{"compound": "gamma-AlTi", "system": "Ag_Al, on 1 of 16 sublattice sites", "method": "DFT-r2SCAN", "ΔE_sub [eV]": 1.07}
{"compound": "CuBSSe", "space_group": "Cc", "system": "Te_S, on 1 of 10 sublattice sites", "method": "DFT-PBEsol", "computed max. energy gap near EF [eV]": 1.262, "computed gap between the highest occupied and lowest unoccupied levels [eV]": 1.262}
{"compound": "Mg2Hg2SSe3", "space_group": "Cm", "method": "DFT-r2SCAN", "mean atomic volume [Å³/atom]": 27.0}
{"compound": "L12 InPt3", "space_group": "Pm-3m", "system": "Ge_In, on 1 of 8 sublattice sites", "method": "DFT-PBEsol", "DOS within ~0.4 eV of EF [states/eV per atom]": 0.648}
{"compound": "Al2Cu4TiSc", "space_group": "I41/amd", "method": "MACE-MPA-0 (machine-learned potential)", "bulk modulus B [GPa]": 121}
{"compound": "MgCd3S4", "space_group": "Cm", "method": "evGW0@PBEsol", "computed electronic band gap [eV]": 2.35}
{"compound": "AlWTaTi", "space_group": "P4mm", "method": "PET-OMAD-S (machine-learned potential)", "G_VRH [GPa]": 75.39, "VRH Young's modulus [GPa]": 196.2, "C11 [GPa]": 247.5, "C12 [GPa]": 144.2, "C13 [GPa]": 117.9, "C33 [GPa]": 232.5}
{"compound": "Al2Au2MgBa", "space_group": "P-3m1", "system": "K_Ba, on 1 of 9 sublattice sites", "method": "DFT-r2SCAN", "DOS within ~0.4 eV of EF [states/eV per atom]": 0.387}
{"compound": "AgYSSe", "space_group": "P21", "system": "P_Se, on 1 of 8 sublattice sites", "method": "DFT-r2SCAN", "computed max. energy gap near EF [eV]": 1.315, "computed gap between the highest occupied and lowest unoccupied levels [eV]": 0.000}
{"compound": "Pt3Ni", "space_group": "R-3m", "system": "(11-20) surface, 4.1 Å film", "method": "SevenNet-l3i5 (machine-learned potential)", "surface energy [J/m²]": 1.92}
{"compound": "In2FeSe4(1 0 1)", "space_group": "I-42m", "system": "thickness t = 15.4 Å", "method": "DFT-PBEsol", "computed electronic band gap [eV]": 0.00}
{"compound": "Au2Nb3", "space_group": "I4/mmm", "system": "Sn_Au, on 1 of 10 sublattice sites", "method": "vdW-DF-cx", "remark": "doubtful: it includes the strain energy of another functional's geometry", "ΔE_sub [eV]": 0.21}
{"compound": "Ca5Pt2", "space_group": "C2/c", "system": "(001) surface, 3.7 Å film", "method": "DFT-r2SCAN", "mean nearest-neighbor separation [Å]": 2.790, "film thickness (nucleus to nucleus) [Å]": 3.487, "minimum interatomic distance [Å]": 2.759}
{"compound": "LaPdGa", "space_group": "P-62m", "method": "DFT-PBEsol", "DOS within ~0.4 eV of EF [states/eV per atom]": 0.610}
{"compound": "RuTi2(1 0 0)", "space_group": "I4/mmm", "system": "thickness t = 7.6 Å", "method": "r²SCAN+rVV10", "DOS within ~0.2 eV of EF [states/eV per atom]": 0.859}
{"compound": "CaCu2O3", "space_group": "Pmmn", "method": "OFR2", "DOS within ~0.4 eV of EF [states/eV per atom]": 0.277}
{"compound": "ZnMg4Sr5", "space_group": "P4/mmm", "method": "BEEF-vdW", "DOS within ~0.2 eV of EF [states/eV per atom]": 0.831}
{"compound": "Ni3Co4Ru", "space_group": "Pmmm", "system": "V_Co⁰ (next to 4 Co, 6 Ni and 2 Ru), supercell of 32 atoms", "method": "DFT-PBEsol", "average outward displacement of the defect's nearest neighbors [Å]": -0.021, "largest displacement of a host atom [Å]": 0.082}
{"compound": "Si2C(1 0 0)", "space_group": "I-4m2", "system": "thickness t = 4.9 Å", "method": "DFT-PBEsol", "DOS within ~0.2 eV of EF [states/eV per atom]": 0.319}
{"compound": "cubic BaF2", "space_group": "Fm-3m", "method": "WC", "computed max. energy gap near EF [eV]": 6.849, "computed gap between the highest occupied and lowest unoccupied levels [eV]": 6.849, "experimental value": "band gap = 10.6 eV (probably a direct gap, at 298 K, by two-photon absorption)"}
{"compound": "Sb4STe5", "space_group": "Cm", "method": "DFT-PBEsol", "remark": "doubtful: the gap is so narrow that the bands may be crossed or inverted", "computed minimum direct band gap [eV]": 0.072}
{"compound": "LaBa2O3(0 1 0)", "space_group": "Immm", "system": "thickness t = 10.6 Å", "method": "DFT-HSE06", "remark": "doubtful: it includes the strain energy of another functional's geometry", "surface energy [J/m²]": 0.31}
{"compound": "Ca2SbAt", "space_group": "R-3m", "system": "neutral At vacancy, 28-atom cell", "method": "DFT-r2SCAN", "computed max. energy gap near EF [eV]": 0.592, "computed gap between the highest occupied and lowest unoccupied levels [eV]": 0.382}
{"compound": "Ga4InAu3Ca2", "space_group": "P-4m2", "system": "Al_In, on 1 of 4 sublattice sites", "method": "MACE-MPA-0 (machine-learned potential)", "ΔE_sub [eV]": -0.35}